Simulation summary

Calculations on MoNiCl6 (R-3) with HSE06 yield a volume of 22 Å³ per atom. Calculations on RuU2C2 (I4/mmm) with MACE-MPA-0 (machine-learned potential) yield a volume of 15 Å³ per atom. With MACE-MPA-0 (machine-learned potential), we obtain for NbTaHf (P3m1) a volume of 20 Å³ per atom. With PBEsol, we obtain for CuPtAgAl (F-43m) a volume of 14 Å³ per atom. Calculations on AgCu2I4 (P-42m) (at 1 GPa) with GFN1-xTB (tight binding) yield a volume of 32 Å³ per atom. With HSEsol, we obtain for CoTi5 (P4/mmm) a volume of 16 Å³ per atom. With MACE-MPA-0 (machine-learned potential), we obtain for PbGe4Se3Te2 (I4mm) a volume of 27 Å³ per atom. Calculations on NbMoW5 (Cm) (-1.5% biaxial strain in the (001) plane) with MACE-MPA-0 (machine-learned potential) yield a volume of 16 Å³ per atom. Calculations on Pt6CaB2 (P6/mmm) with PBEsol yield a volume of 16 Å³ per atom. Calculations on SnGe5Pb2 (Pmm2) (-1.5% uniaxial strain along [001]) with PBEsol yield a volume of 28 Å³ per atom. Calculations on C5RuSe5 (C2/c) with rVV10 yield a volume of 25 Å³ per atom. With PET-OMat-S (machine-learned potential), we obtain for CuHg2AlSe4 (I-42m) a volume of 26 Å³ per atom. Calculations on InSc3N4 (Pm-3m) (-1% biaxial strain in the (001) plane) with PBEsol yield a volume of 11 Å³ per atom. Calculations on In2SeS (R3m) with r2SCAN+rVV10 yield a volume of 28 Å³ per atom. With PBEsol, we obtain for Mg4STe3 (P3m1) a volume of 30 Å³ per atom. With PBEsol, we obtain for delta-Ga3Ni5 a volume of 11 Å³ per atom. In experiments on Ga3Ni5 (Cmmm), the volume is 11.92 Å³/atom (diffraction). With r2SCAN, we obtain for Ni2Pt4CoMnFe4 (P4mm) a volume of 13 Å³ per atom. Calculations on NOF (P212121) with LDA yield a volume of 13 Å³ per atom. With PET-MAD-S 1.6 (machine-learned potential), we obtain for Sn5STe4 (Imm2) (+1.5% biaxial strain in the (100) plane) a volume of 32 Å³ per atom. With Stillinger-Weber (force field), we obtain for Zn2Hg2SSe3 (P3m1) a volume of 25 Å³ per atom. Calculations on Nb6GeSb (Pm-3) with LDA yield a volume of 17 Å³ per atom. Calculations on Co4NiCu (P3m1) with SCAN yield a volume of 11 Å³ per atom. With PBEsol, we obtain for Nb5Ru (P4/mmm) (-1% biaxial strain in the (001) plane) a volume of 17 Å³ per atom. With r2SCAN, we obtain for Ga2Al2PAs3 (F-43m) a volume of 22 Å³ per atom.